Calculated properties

Ga1 Sb1 (space group Fm-3m) was studied in GGA-PBEsol, where its volume equals 23.1 Å³ per atom.
Within r²SCAN, Al2 As1 Cu1 Se2 (space group I-4m2) is found to have a volume of 22.0 Å³ per atom.
Within GGA-PBEsol, Au5 Ta1 (space group C2/m) (at a pressure of 9 GPa) is found to have a lowest optical phonon at the zone centre (negative if imaginary) of 53.89 cm⁻¹.
Pb2 Y1 (space group Cmcm) ((100)-plane biaxial strain: -1.5%) was studied in LDA, where its density of states within about 0.2 eV of the Fermi level equals 0.523 states/eV per atom.
Al2 Cu1 Ni1 Pt2 (space group R3m) (shear strain of +2.25% between the [1-100] and [11-20] directions) was studied in r2SCAN+rVV10, where its density of states within about 0.2 eV of the Fermi level equals 0.466 states/eV per atom, its energy relative to the unstrained cell equals 0.126 meV/atom and its shear stress equals 0.093 GPa.
Within r²SCAN, BeGaAlSe4 (space group I-4) is found to have a lattice constant a of 5.426 Å, a lattice constant c of 10.70 Å, a density of 4.445 g/cm³ and a mean distance to the nearest neighbour of 2.298 Å.
Al1 Bi3 Ga4 P2 (space group R3m) was studied in GGA-PBEsol, where its formation energy equals -0.04 eV per atom.
Within SCAN+rVV10, F2 La1 O2 Y1 (space group P4mm) (remark: doubtful: the cell and its end members may not have kept one structure) is found to have an energy of mixing from YOF and LaOF in the P4/nmm structure of 26.61 meV/atom.
Cd2SPo (space group I-42d) was studied in GGA-PBEsol, where its formation energy equals -0.38 eV per atom.
As1 Li1 Na2 Se4 (space group I-4) was studied in r²SCAN, where its mean electron effective mass equals 0.76 electron masses.
Hg5 Se4 Te1 (space group R3m) (-2.4% uniaxial deformation along [0001]) was studied in r2SCAN+D3(BJ)-ATM, where its energy relative to the unstrained cell equals 2.912 meV/atom and its uniaxial stress, positive in tension equals -1.254 GPa.
Ni1 Pd2 Ti2 (space group Cm) was studied in PET-OMat-S (machine-learned potential), where its formation energy equals -0.49 eV per atom.
Within LDA, CaRu2C2 (space group Fddd) is found to have a density of states within about 0.2 eV of the Fermi level of 0.205 states/eV per atom.
Within r²SCAN, Li1 N1 O1 Ti1 (space group Pmmn) is found to have a formation energy of -2.29 eV per atom.
C2 Ge3 Ta2 Zr3 (space group Fmmm) was studied in OFR2, where its calculated band gap equals 0.00 eV.
Within GGA-PBEsol, As1 N1 O1 (space group P-4) is found to have a lowest optical phonon at the zone centre (negative if imaginary) of 60.42 cm⁻¹, a mean lattice thermal conductivity at 300 K of 11.48 W/(m K), a lattice thermal conductivity across the c axis at 300 K of 13.50 W/(m K), a lattice thermal conductivity along the c axis at 300 K of 7.426 W/(m K) and a mean lattice thermal conductivity at 300 K with a single isotope of each element of 11.48 W/(m K).
Cu3 Ir4 Sn2 (space group P-3m1) (same cell size and shape as Cu3Ir4Ge2) was studied in HSE, where its calculated band gap equals 0.00 eV.
Al2 B1 Ga1 N4 (space group I-42m) (at a pressure of 6 GPa) was studied in GGA-PBEsol, where its lowest optical phonon at the zone centre (negative if imaginary) equals 266.3 cm⁻¹, its mean electronic relative permittivity equals 5.162, its mean lattice thermal conductivity at 300 K equals 87.51 W/(m K), its lattice thermal conductivity across the c axis at 300 K equals 92.59 W/(m K), its lattice thermal conductivity along the c axis at 300 K equals 77.35 W/(m K) and its mean lattice thermal conductivity at 300 K with a single isotope of each element equals 91.60 W/(m K).
Within PET-MAD-S 1.6 (machine-learned potential), Au2 Ba1 In1 Sn1 (space group I-4m2) is found to have a volume of 26.3 Å³ per atom.
Within HSE, Cd3 Mg1 O4 (space group P-43m) (-0.75% uniaxial deformation along [110]) is found to have a volume of 15.0 Å³ per atom.
Mn1 V2 (space group I4/mmm) ((110) in-plane biaxial strain of -1.5%, no out-of-plane cell relaxation) was studied in r²SCAN, where its density of states within about 0.2 eV of the Fermi level equals 0.451 states/eV per atom, its mean Fermi velocity equals 5.358 10⁵ m/s, its energy relative to the unstrained cell equals 9.174 meV/atom and its mean in-plane stress, positive in tension equals -8.480 GPa.
Within GGA-PBEsol, Ca2 Cl5 Rb1 (space group Immm) is found to have a static dielectric constant of 8.8.
Cu2 Ni1 Sr1 (space group R3m) was studied in PET-OMat-S (machine-learned potential), where its shear modulus (Hill average) equals 26.36 GPa, its Young's modulus (Hill average) equals 68.95 GPa, its elastic constant C11 equals 140.6 GPa, its elastic constant C12 equals 57.38 GPa, its elastic constant C13 equals 21.20 GPa and its elastic constant C33 equals 86.00 GPa.
Within HSE, O1 S1 Zn2 (space group Pmc21) is found to have a calculated band gap of 2.25 eV. Experiment gives ZnO0.5S0.5 (alloy) a band gap of 2.6 eV (films by pulsed laser deposition and ALD).
Within GGA-PBEsol, chalcopyrite CuGaS2 (space group I-42d) (+0.75% biaxial strain in the (001) plane) is found to have a lowest optical phonon at the zone centre (negative if imaginary) of 83.05 cm⁻¹.
Within r²SCAN, NbV3W2 (space group P3m1) is found to have a volume of 14.9 Å³ per atom.
P1 Pd1 Sr1 (space group I41md) (-1.5% uniaxial deformation along [100]) was studied in MS2, where its density of states within about 0.2 eV of the Fermi level equals 0.411 states/eV per atom, its energy relative to the unstrained cell equals 1.488 meV/atom and its uniaxial stress, positive in tension equals -1.320 GPa.
anatase TiO2 (shear strain of +4.5% between the [100] and [001] directions) was studied in r²SCAN, where its mean distance to the nearest neighbour equals 1.930 Å, its shortest distance from Ti to its first shell of neighbours equals 1.928 Å and its longest distance from Ti to its first shell of neighbours equals 1.991 Å.
L21 FeCo2Ge (ε = +1.6% along [111], all other strain components zero) was studied in MS0, where its net magnetic moment equals 1.50 μB per atom. Measurements on unstrained FeCo2Ge (Fm-3m) find a saturation moment per atom of 1.42 μB (polycrystal, saturation magnetisation at 5 K).
Se4 Te2 V1 W2 (space group P3m1) was studied in PBEsol+SOC, where its net magnetic moment equals 0.10 μB per atom.
cubic perovskite SrFeO3 (space group Pm-3m) was studied in r2SCAN+SOC, where its net magnetic moment equals 0.77 μB per atom. When it is measured, the saturation moment per atom is 0.7 μB (in a saturating field, 4 K, pulsed-field magnetization along [111]).
Within GFN1-xTB (tight binding), Al3 As2 P1 (space group Imm2) (at a pressure of 2 GPa) is found to have a volume of 20.9 Å³ per atom.